DFT results

Q: What does vdW-DF3-opt1 give for C<sub>22</sub>H<sub>24</sub>S<sub>2</sub> (space group P-1) (at 2 GPa)?
A: The computed smallest direct gap is 2.580 eV.

Task: estimate the DFT (PBEsol) result for Y2ScAlO6 (space group R-3) (+0.8% uniaxial strain along [0001]).
Answer: computed smallest direct gap 4.447 eV

Task: estimate the HSE06@PBE result for ordered In<sub>0.75</sub>Ga<sub>0.25</sub>P (space group Amm2) (+1.5% biaxial strain in the (001) plane).
Answer: computed smallest direct gap 1.139 eV
In the lab, In0.75Ga0.25P (P63mc) shows a band gap of 1.6 eV (nanostructure, 10 K, photoluminescence assigned to band-to-band emission).

Task: estimate the M08-SO result for ilmenite cadmium metastannate (+2.4% uniaxial strain along [1-100]).
Answer: computed smallest direct gap 5.568 eV
As measured, unstrained CdSnO3 (ilmenite, R-3) has a band gap of 3.07 eV.